Calculated properties

* Ga3AlAs2Sb2 (Pmm2): AM05 (remark: doubtful: it includes the strain energy of another functional's geometry) formation energy from the elements -0.20 eV/atom
* YScInN3 (P3m1), +1.6% biaxial strain in the (10-10) plane: LDA calculated direct band gap 1.857 eV
* tin selenide (Cmcm), uniaxial [100] strain of -1%: rVV10 calculated direct band gap 0.439 eV [experiment: unstrained SnSe (orthorhombic (GeS-type, Pnma)): smallest direct gap 1.07 eV (single crystal, 20 K, photoreflectance)]
* Sr3Bi2O8 (R-3m): PBE0 calculated direct band gap 3.398 eV
* TiNb2CN2 (Imm2), +0.75% uniaxial strain along [001]: PBEsol unit cell dimension a 3.057 Å, lattice constant b 4.333 Å, unit-cell parameter c 9.369 Å, ρ 7.324 g/cm^3, ⟨d$_{NN}$⟩ 2.145 Å, minimum first-shell distance around Nb 2.168 Å
* magnesium zinc oxide (MgZnO$_{2}$) (R-3m), uniaxial [0001] strain of +1.2%: PBE total (electronic + ionic) dielectric constant 19.0
* sodium lithium cobalt oxide (NaLiCo$_{2}$O$_{4}$) (Pmm2), uniaxial [001] strain of -1.6%: PBEsol unit cell dimension a 2.847 Å, lattice constant b 3.900 Å, unit-cell parameter c 6.731 Å, ρ 4.707 g/cm^3, ⟨d$_{NN}$⟩ 1.930 Å, minimum first-shell distance around Na 2.136 Å
* Ge$_{4}$Si$_{3}$C (Cm): r2SCAN unit cell dimension a 13.82 Å, lattice constant b 3.757 Å, unit-cell parameter c 6.462 Å, ρ 4.300 g/cm^3, ⟨d$_{NN}$⟩ 2.181 Å, angle β between the conventional lattice vectors a and c 117.1 deg
* antifluorite Mg2Sn (Fm-3m): PBE lowest zone-center optical phonon frequency (negative if imaginary) 184.6 cm-1
* cubic SrTiO3 (Pm-3m), -0.5% uniaxial strain along [001]: AM05 (remark: without LO-TO splitting) top zone-centre optical mode 539 cm-1 [experiment: unstrained SrTiO3 (cubic perovskite, Pm-3m): highest zone-centre phonon 544 cm⁻¹ (single crystal, 300 K, infrared ellipsometry)]
* Mg3ZnO4 (Pm-3m), +2% biaxial strain in the (001) plane: GW (G0W0@PBE) calculated direct band gap 4.852 eV
* BaSrO2 (R-3m), -4.5% biaxial strain in the (0001) plane, other dimensions held: MACE-MPA-0 (machine-learned potential) E(ε) − E(0) 48.60 meV per atom, mean biaxial stress (tension positive) -9.846 GPa